Calculated properties

compound  space group  case  method  computed Eg [eV]  experiment
Cu₂TiO₅  P1  -  r²SCAN  0.00  -
TaFe3Co8Ga4  P4/mmm  -  r²SCAN  0.00  -
TiIn₂Sn  Cmce  -  r²SCAN  0.00  -
InGa₃O₆  P6₃/mcm  -  r²SCAN  2.08  (In0.25Ga0.75)2O3 (alloy): band gap = 4.55 eV (PLD film)
Ge2WSe7  C2/m  -  r2SCAN+rVV10  0.13  -
MnSi₂B₂O₈  P-31c  -  r2SCAN+U  5.41  -
RbPbI₃  Pnma  -  DD-r2SCANH with spin-orbit coupling  2.03  -
Ni₂MnGeO₆  P-1  -  r2SCAN+U  2.23  -
Nb₂Se₃  P6₃22  -  r²SCAN  0.27  Nb2Se3 (P21/m): band gap = 0 eV (a metal, no gap)
InAsO₄  P2/c  NSP calculation  r2SCAN+rVV10  2.04  -
Li₂₄Zr₆O₁₉(O₂)₅  P1  -  HSE06  4.34  -
LaHf₄Mo₂  Pm  -  r²SCAN  0.00  -
Cu₆InP₃  Imm2  -  r2SCAN+rVV10  0.00  -
monoclinic Y₂O₃  -  start: r²SCAN  GW (G0W0 from r2SCAN)  6.26  Y2O3 (Ia-3): band gap = 5.6 eV (approximate)
Ba₂Si₅N₈  Pmn2₁  -  HSE06  4.13  optical gap = 4.43 eV (at an unstated temperature, by diffuse reflection, on a powder)
Pb₂TiSi₂O₈  P4bm  -  r²SCAN  3.50  -
Ag₂HfO₃  R3  -  r²SCAN  1.41  -
Cu₃Ga  Pmmn  NSP calculation  r²SCAN  0.00  -
W₄B  Cmcm  -  r²SCAN  0.00  -
AlBO₃  C2/m  -  HSE06  8.31  -
ZnScO  P4/nmm  -  r²SCAN  0.00  -
La₂NiInO₆  P-1  -  r2SCAN+U  0.06  -
CuGa₃O₆  R3  -  r²SCAN  1.07  -
SiBr  P-3m1  -  HSE06  1.88  -
Be₃B₂C  Pnma  -  r²SCAN  0.00  -
FeNi₂Au  Pmc2₁  -  r²SCAN  0.00  -
Mg₂Sc₂Te₅  C2/c  -  r2SCAN+rVV10  0.90  -
Ta₃CN  P3m1  -  r²SCAN  0.00  -
SrZnTi₂N₄  P2₁3  -  r²SCAN  2.60  -
orthorhombic CaGeO₃ perovskite  -  -  DD-r2SCANH with spin-orbit coupling  5.01  -
Si₂O₃Se  Ima2  -  HSE06  5.20  -
Ca₂ZnO₃  Cmc2₁  -  r²SCAN  2.98  -